Crystal  Symmetry  System  Method  Remark  Result  expt.
Sc2Ag3  I4/mmm  -  r2SCAN  -  a-axis length 3.496 Å; c 15.67 Å  -
Cd5Zn3S8  P3m1  Ga_Cd (site 2 of 5), 1 out of 15  r2SCAN  -  a-axis length 4.001 Å; c 26.63 Å; doped-site bond distance d_avg, averaged over the 4 nearest neighbours 2.326 Å; ΔV/V (per-atom volumes) -0.310 %  -
La8As3P3N  R-3m  Se_P, 1 out of 6  r2SCAN  -  a-axis length 8.528 Å; c 20.98 Å; doped-site bond distance d_avg, averaged over the 6 nearest neighbours 3.061 Å; ΔV/V (per-atom volumes) 0.238 %  -
Ga7NP2As4  P1  Sn_As (site 4 of 4), 1 out of 8  r2SCAN  doubtful: the cells may differ in a second way, such as a distortion that only some of them made, so their differences needn't come from the stated change  a-axis length 3.909 Å; lattice constant b 6.719 Å; c 11.62 Å; doped-site bond distance d_avg, averaged over the 4 nearest neighbours 2.589 Å; ΔV/V (per-atom volumes) 3.401 %  -
Cr2GaC MAX phase  P63/mmc  Sb_Ga, 1 out of 8  PBEsol  -  a-axis length 2.868 Å; c 12.35 Å; doped-site bond distance d_avg, averaged over the 12 nearest neighbours 2.768 Å; ΔV/V (per-atom volumes) 2.388 %  -
ZrRuP  P31m  -  r2SCAN  -  a-axis length 6.449 Å; c 3.806 Å  -
chalcopyrite-type ZnSiP2  -  Br_P, 1 out of 16  r2SCAN  -  a-axis length 5.378 Å; c 10.65 Å; doped-site bond distance d_avg, averaged over the 4 nearest neighbours 2.644 Å; ΔV/V (per-atom volumes) 1.911 %  -
wolframite-type MgWO4  -  Sc_Mg, 1 out of 4  r2SCAN  -  a-axis length 4.718 Å; lattice constant b 5.670 Å; c 4.978 Å; doped-site bond distance d_avg, averaged over the 6 nearest neighbours 2.110 Å; ΔV/V (per-atom volumes) 1.516 %  -
Sr3CaAl8  P3m1  -  r2SCAN  -  a-axis length 5.821 Å; c 9.425 Å  -
pyrite IrO2  -  Co_Ir, 1 out of 16  r2SCAN  -  a-axis length 4.863 Å; doped-site bond distance d_avg, averaged over the 6 nearest neighbours 1.954 Å; ΔV/V (per-atom volumes) -1.091 %  -
HfTaN2  P-3m1  -  r2SCAN  -  a-axis length 2.999 Å; c 5.828 Å  -
ZrNi2Si2  I4/mmm  -  r2SCAN  -  a-axis length 3.751 Å; c 9.639 Å  a = 3.75, c = 9.68 Å (diffraction)
AuSn  Pnma  -  r2SCAN  -  a-axis length 8.604 Å; lattice constant b 3.656 Å; c 5.596 Å; density 11.91 g/cm3; mean nearest-neighbor separation 2.812 Å; minimum atomic pair distance r_min 2.812 Å  AuSn (P63/mmc): density = 11.833 g/cm³ (287.8 K, specific gravity of alloy at this composition)
AgCNS  C2/c  -  PBEsol  -  a-axis length 9.183 Å; lattice constant b 7.818 Å; c 7.798 Å  a = 8.774, b = 7.972, c = 8.182 Å (X-ray diffraction, on the paper's own axes)
Ba3In2P4  C2/c  Si_In, 1 out of 8  r2SCAN  -  a-axis length 14.02 Å; lattice constant b 10.90 Å; c 7.064 Å; doped-site bond distance d_avg, averaged over the 4 nearest neighbours 2.326 Å; ΔV/V (per-atom volumes) -1.374 %  -
Ta2NbVN4  P-6m2  Mo_V, 1 out of 4  r2SCAN  -  a-axis length 2.909 Å; c 11.32 Å; doped-site bond distance d_avg, averaged over the 6 nearest neighbours 2.157 Å; ΔV/V (per-atom volumes) 0.792 %  -